Ga2AsBi (P-4m2) was studied in PET-OMat-S (machine-learned potential) (remark: doubtful: the cell is unstable against strain in DFT), where its bulk modulus B0 equals 43 GPa. Within SevenNet-l3i5 (machine-learned potential), Co3Ti3GeSi2 (P-62m) is found to have a bulk modulus B0 of 156 GPa. fcc aluminum was studied in EAM (force field), where its bulk modulus B0 equals 75 GPa. As measured, Al (Fm-3m) has a bulk modulus of 76.9 GPa (face-centred cubic, literature experiment). Within optB86b-vdW, Al2RhLi (Fm-3m) is found to have a bulk modulus B0 of 123 GPa. Within PBEsol, ordered In0.5Sc0.5N (P3m1) is found to have a bulk modulus B0 of 139 GPa. ordered IrGe0.25Si0.75 (Pm) was studied in PET-OMat-S (machine-learned potential), where its bulk modulus B0 equals 198 GPa. Within SevenNet-0 (machine-learned potential), cubic cadmium fluoride is found to have a bulk modulus B0 of 88 GPa. As measured, it has a bulk modulus of 106 GPa. Within PBEsol, VRuSi (F-43m) is found to have a bulk modulus B0 of 199 GPa. Within PBE+U, GeCO4 (F-43m) is found to have a bulk modulus B0 of 150 GPa. titanium orthosilicate (P-421m) was studied in SevenNet-0 (machine-learned potential), where its bulk modulus B0 equals 244 GPa. NbVCSi (P4/mmm) was studied in MACE-MPA-0 (machine-learned potential), where its bulk modulus B0 equals 177 GPa. Within PET-OMat-S (machine-learned potential), Y4Ga3AlN8 (P3m1) is found to have a bulk modulus B0 of 123 GPa. Within PET-OMat-S (machine-learned potential), PdCo3Fe4 (Im-3m) is found to have a bulk modulus B0 of 170 GPa. germanium disulfide-II was studied in PBE+D3(BJ), where its bulk modulus B0 equals 25 GPa. Experiment gives GeS2 (amorphous) a bulk modulus of 13.5 GPa. HfWNb2O8 (C2/m) was studied in PET-OMat-S (machine-learned potential), where its bulk modulus B0 equals 210 GPa. zincblende indium bismuthide was studied in MACE-MPA-0 (machine-learned potential), where its bulk modulus B0 equals 33 GPa. Within PBEsol, carbon (R-3) is found to have a bulk modulus B0 of 387 GPa. Measurements on C (diamond, Fd-3m) find a bulk modulus of 443 GPa. AlInMn (Fmmm) was studied in PET-OMat-S (machine-learned potential), where its bulk modulus B0 equals 86 GPa. Au (Fm-3m) was studied in r²SCAN, where its bulk modulus B0 equals 155 GPa. Experiment gives it a bulk modulus of 180 GPa (fcc). Within PET-OMat-S (machine-learned potential), CuAgRu (P3m1) is found to have a bulk modulus B0 of 162 GPa. ZnCdMgS3 (P3m1) was studied in PBE, where its bulk modulus B0 equals 58 GPa. Within PET-OMAD-S (machine-learned potential), Hf3Si3N8 (P-6) is found to have a bulk modulus B0 of 149 GPa. ordered Ta0.25Nb0.75 (Fm-3m) was studied in PBE, where its bulk modulus B0 equals 180 GPa. Within MACE-MPA-0 (machine-learned potential), AgMo (Cmmm) is found to have a bulk modulus B0 of 183 GPa.